[LDA] Ti-Ir-Rh-Pt compound TiIrRhPt [Pmmm]: density of states N(E) averaged over approximately E_F ± 0.2 eV = 0.503 states/eV per atom, mean magnitude of the group velocity on the Fermi surface = 5.261 10⁵ m/s
[r2SCAN+rVV10] SnZnO2 [P63mc]: electron effective mass = 0.44 mₑ
[Vashishta (force field)] SiO2 [P6322], +0.8% uniaxial strain along [0001]: atomic volume = 15.2 A^3/atom [observed: unstrained SiO2 (P3121): volume = 12.58 Å³/atom (diffraction)]
[r2SCAN+D3(BJ)-ATM] W-Ga compound WGa3 [Pmm2]: atomic volume = 15.3 A^3/atom
[r2SCAN] Ca4Pt2FeNiN2 [I4/mmm], -0.8% biaxial strain in the (001) plane: (001) out-of-plane strain = 0.285 %
[HISS] Mg4Pt2GaSi (magnesium platinum gallium silicide) [P-6m2]: density of states N(E) averaged over approximately E_F ± 0.2 eV = 0.129 states/eV per atom
[PBEsol] Nb-Al compound NbAl5 [R-3c] (remark: without LO-TO splitting): highest phonon wavenumber at q = 0 (without LO–TO splitting) = 382 cm⁻¹
[PBEsol] magnetite (Fe3O4) [Fd-3m], -1.5% uniaxial strain along [001]: magnetic moment per atom = 0.86 Bohr magnetons per atom [observed: unstrained Fe3O4 (Fd-3m): saturation moment per atom = 0.586 μB (approximate)]